Formula	Space group	System	Method	Remark	Result	experiment
Na$_{2}$NiO$_{2}$	#71	uniaxially strained by +2% along [100]	DFT (PBEsol)	without LO-TO splitting	top optical phonon 590 cm-1	-
GaB$_{3}$N$_{2}$As$_{2}$	#25	under an applied pressure of 4 GPa	GLLB-SC	-	hole mass (harmonic mean over directions) 0.273 m_e	-
ZrVSe$_{4}$	#7	-	HSE06 hybrid DFT	-	net moment 0.17 μB/atom	-
MgZnTi$_{2}$O$_{6}$	#146	ε$_{biax}$ = +0.5% in the (0001) plane	WC	-	calculated band gap 3.25 eV	-
Ni$_{2}$SSe	#99	-	DFT (PBE)	-	calculated band gap 0.00 eV	-
rutile vanadium dioxide	#136	-	DFT (PBE)	-	density of states within about 0.2 eV of the Fermi level 0.512 states/eV per atom; spin polarisation near the Fermi level 96.54 %; shear modulus (Hill average) 116.5 GPa; Young's modulus (Hill average) 298.3 GPa; elastic constant C11 301.1 GPa; elastic constant C12 208.1 GPa	-
Au$_{5}$Hg	#156	-	DFT (PBE)	-	volume 18.7 Å³/atom	-
GaAl$_{2}$B$_{3}$As$_{6}$	#156	-	DFT (PBEsol)	-	elastic constant C44 44.60 GPa; Poisson's ratio (Hill average) 0.240; Vickers hardness (empirical estimate) 8.598 GPa; longitudinal speed of sound in a polycrystal 5.974 km/s; transverse speed of sound in a polycrystal 3.492 km/s; elastic Debye temperature 440.4 K	-
C14 Laves phase TiFe$_{2}$	#194	-	RPBE	doubtful	density of states within about 0.4 eV of the Fermi level 1.093 states/eV per atom; spin polarisation near the Fermi level -7.81 %; largest spin moment on one atom 1.591 μB	ordered moment 1.4 μB (for Fe, the largest, on the 6h site, at 4 K)
Cu	Fm-3m	-	r2SCAN meta-GGA	-	bulk modulus 162 GPa	bulk modulus 140 GPa (fcc)
mercuric chloride (HgCl$_{2}$)	#122	-	DFT (PBE)	doubtful: it relaxed to a cell whose proportions differ from the given one's by over 8%	elastic constant C44 2.83 GPa; Poisson's ratio (Hill average) 0.309; longitudinal speed of sound in a polycrystal 1.052 km/s; transverse speed of sound in a polycrystal 0.552 km/s; elastic Debye temperature 56.09 K	-
Nd2NiO4	I4/mmm	at 9 GPa	DFT (PBE)	not the ground state	largest spin moment on one atom 2.953 μB	Nd2NiO4 (low-temperature tetragonal (LTT) Ruddlesden-Popper, P42/ncm) at ambient pressure: ordered moment 3.2 μB (powder, for Nd, 1.5 K, earlier experiment)